First-principles data

Crystal & Space group & Case & Theory & Remark & Volume [Å³/atom] & observed \\
\hline
HfNbSi$_{2}$C$_{4}$ & P3m1 & (0001) biaxial strain, ε = -2.25% & mBEEF & - & 12.1 & - \\
ZrV$_{2}$Ga$_{4}$ & I4/mmm & - & HSE06 hybrid DFT & - & 15.2 & - \\
D022 TaAl3 & I4/mmm & -0.5% biaxial strain in the (100) plane & GGA-PBEsol & - & 15.5 & unstrained TaAl3 (I4/mmm): volume 15.75 Å³/atom (293 K, diffraction) \\
Ti$_{2}$RhPtZn$_{2}$ & P-6m2 & - & OFR2 & - & 14.4 & - \\
W2Mo & Cmcm & - & GGA-PBEsol & - & 15.6 & - \\
PdAg$_{4}$Sn & C2/m & - & HSEsol & - & 17.1 & - \\
NaMoCl$_{6}$ & R-3 & +2% strain applied along the [0001] axis & OFR2 & - & 24.1 & - \\
SrMgAl$_{4}$ & P6/mmm & -1% strain applied along the [11-20] axis & GGA-PBEsol & doubtful: the k-mesh, or the interpolation on it, may be too coarse & 21.9 & - \\
Lu$_{2}$CoNi$_{3}$ & R-3m & - & GGA-PBEsol & - & 14.0 & - \\
Sc$_{2}$Co$_{2}$MnFeGe$_{4}$ & C222 & - & DFT-LDA & not the ground state; doubtful & 14.3 & - \\
Mo$_{2}$Ni & I4/mcm & - & EAM (force field) & - & 14.2 & - \\
CdHgS2 & R3m & at 1.5 GPa & r2SCAN meta-GGA & - & 25.1 & - \\
AlB$_{3}$N$_{3}$As & Cm & - & GFN1-xTB (tight binding) & - & 10.5 & - \\
Sr2Ca4GeO8 & I4/mmm & - & SevenNet-0+D3(BJ) (machine-learned potential) & - & 14.9 & - \\
CsAsF$_{4}$ & C2 & - & GGA-PBEsol & - & 21.3 & CsAsF4 (P21): volume 21.10 Å³/atom (diffraction) \\
VWCN & Amm2 & - & r²SCAN+SOC & - & 9.5 & - \\
BaLiBSe$_{3}$ & C2/m & external pressure of 6 GPa & r2SCAN meta-GGA & - & 21.8 & - \\
KLaSn$_{2}$O$_{6}$ & Imm2 & - & r²SCAN+D3(BJ) & - & 13.2 & - \\
In2SnI4 & C2/m & at 2 GPa & HSE06 hybrid DFT & - & 36.4 & - \\
TeCl & C2/m & - & rVV10 & - & 30.0 & - \\
CsKMg$_{2}$P$_{2}$ & P4mm & - & GGA-PBEsol & - & 26.8 & - \\
LiBiF$_{6}$ & P312 & - & HSE06 hybrid DFT & - & 13.6 & LiBiF6 (R-3): volume 13.55 Å³/atom (diffraction) \\
Sc3Ir2Cu & Cmmm & - & MACE-MPA-0 (machine-learned potential) & - & 16.9 & - \\
Cs₂Li₂OIBr & I4mm, No. 107 & - & r²SCAN+D3(BJ)-ATM & - & 28.3 & - \\
P & Amm2 & (001) biaxial strain, ε = +1% & DFT-LDA & - & 19.2 & unstrained P (Cmce): volume 19.03 Å³/atom (293 K, diffraction) \\
Ru$_{4}$NiPd$_{3}$Si$_{4}$ & I-42m & - & PET-OMat-S (machine-learned potential) & - & 13.9 & - \\
Mg$_{2}$Cd$_{4}$S$_{3}$Se$_{3}$ & Cm & - & MACE-MPA-0 (machine-learned potential) & - & 21.4 & - \\
In$_{2}$Ga$_{4}$N$_{3}$Sb$_{3}$ & P3m1 & - & GGA-PBEsol & - & 20.7 & - \\
Hf$_{2}$GaN & R3m & - & MACE-MPA-0 (machine-learned potential) & - & 15.6 & - \\
AgCuBr$_{6}$ & R-3 & - & r2SCAN meta-GGA & - & 27.0 & - \\
Ta5C2Ge2Sn & R3m & - & optB88-vdW & - & 18.3 & - \\
Sc$_{2}$SnTe$_{4}$ & Cmmm & - & HSE06 hybrid DFT & - & 29.6 & - \\